First-principles data

r2SCAN run on Pd1 Pt2 Zr1 (space group Cmcm, #63) finished: theoretical band gap = 0.0 eV
r2SCAN run on As2 Zn3 (space group P-421m, #113) finished: volume = 19 Å³ per atom [experiment: As2 Zn3 (Pn-3m): volume 19.61 Å³/atom (diffraction)]
r2SCAN run on Nb1 Rh1 Ta2 (space group Fm-3m, #225) finished: mean ε2 of the transitions between bands from 800 to 2500 nm = 59.9, mean absorption of a small sphere in water from 700 to 1350 nm = 2.8 μm² per μm³, mean absorption of a small sphere in water from 400 to 700 nm = 8.1 μm² per μm³
r2SCAN run on La4 O5 Te1 (space group P-3m1, #164) finished: net moment = 0.0 μB per atom
r2SCAN run on La2 O4 (space group Immm, #71) finished: net moment = 0.0 μB per atom
HSE06 run on Ge1 In2 Mg1 P4 (space group I-42m, #121) finished: theoretical band gap = 2.1 eV
r2SCAN run on Cu12FeAl3S16 (space group I-43m) finished: energy of formation = -0.6 eV per atom
r2SCAN, from the optical spectrum run on Hf4 N15 Sc12 (space group Im-3m, #229) finished: plasma energy of the free electrons = 3.58 eV
r2SCAN run on Al1 In1 Y1 (space group P63/mmc, #194), (11-21) facet finished: surface energy = 1.1 J/m²
PBEsol, with HSE06's band energies run on ordered Mg0.25Zn0.75Se (space group I-42m, #121) finished: weighted electron mobility, the mobility times the density-of-states mass to the power 3/2 = 37 cm²/(V s), electron mobility along c, where the crystal is tetragonal, trigonal or hexagonal = 580 cm²/(V s)
r2SCAN+rVV10 run on CdBeSi2N4 (space group Pmn21) finished: shear modulus = 113 GPa, Young's modulus = 284 GPa
r2SCAN with independent particles and HSE06's gap, where absorption reaches 1 per μm run on Cu2GeSiHI3 (space group P3m1) (remark: by direct transitions alone, 0.03 eV above the indirect gap) finished: photon energy at which absorption reaches 1 per μm = 1.39 eV
r2SCAN+U run on Mg2CrNb2O8 (space group P-1) finished: largest atomic moment = 3.02 μB, magnetisation = 0.00 T, lead of parallel spins over the best other order = -21.8 meV per magnetic atom
r2SCAN+rVV10 run on Hg4Se3S (space group Pmn21), (010) surface (remark: perhaps lowered by a distortion) finished: surface energy = 0.3 J/m²
HSE06 run on P2 S1 Si15 Zn2 (space group P-4m2, #115) finished: complexity factor of the electrons in HSE06 = 1.8, electron mass in HSE06, in the lightest direction = 0.22 mₑ, electron mass in HSE06, in the heaviest direction = 36.35 mₑ, least vertical distance from the electrons' band to the next, near its edge, in HSE06 = 0.06 eV, assured complexity factor of the electrons in HSE06 = 1.8, assured density-of-states mass of the electrons in HSE06 = 0.49 mₑ
PBEsol, with HSE06's band energies run on Sb2 Si1 Zn1 (space group I-42d, #122), carriers: electrons finished: size of the Seebeck coefficient with 10¹⁸ electrons per cm³, by that model = 330 μV/K, electrons' density-of-states mass on HSE06's bands = 0.56 mₑ
r2SCAN run on Cu1 Hf1 S3 Tl1 (space group Pnma, #62) finished: density = 6.98 g/cm³, energy above competing phases = 37 meV/atom, cohesive energy = 4.67 eV/atom
HSE06 run on PbCu2SiS4 (space group P3121) finished: theoretical least direct gap = 2.65 eV, theoretical band gap with spin-orbit coupling = 1.50 eV, density = 4.99 g/cm³, energy above competing phases = -14 meV/atom [experiment: PbCu2SiS4 (α, trigonal): band gap 1.69 eV, density 5.0664 g/cm³ (calculated from X-ray cell)]
r2SCAN+rVV10 run on B1 Cd1 Na1 S3 (space group Cc, #9) finished: density = 3.31 g/cm³, energy above competing phases = 27 meV/atom, cohesive energy = 3.83 eV/atom
r2SCAN run on Fe3 Gd2 Ni7 (space group R3m, #160), (01-12) facet finished: surface energy = 1.7 J/m²
r2SCAN run on Pd1 Pt2 Ta1 (space group P21/m, #11) finished: volume = 15 Å³ per atom
r2SCAN with the coupling to phonons run on Ti5C4H (space group P3m1, #156) finished: Sommerfeld coefficient γ in r2SCAN, with any correction for spin-orbit coupling = 8.34 mJ/(mol K²)
HSE06 run on RbNaNb2Se4 (space group P63/mmc), carriers: electrons finished: electron mass in HSE06, in the heaviest direction = 0.99 mₑ, assured density-of-states mass of the electrons in HSE06 = 1.78 mₑ, complexity factor of the electrons in HSE06 = 8.9, assured complexity factor of the electrons in HSE06 = 7.1, limited density-of-states mass of the electrons in HSE06 = 1.78 mₑ
PBEsol run on Ge3 In3 Li2 (space group P-3m1, #164), (01-11) facet (remark: perhaps lowered by a distortion) finished: surface energy = 0.6 J/m²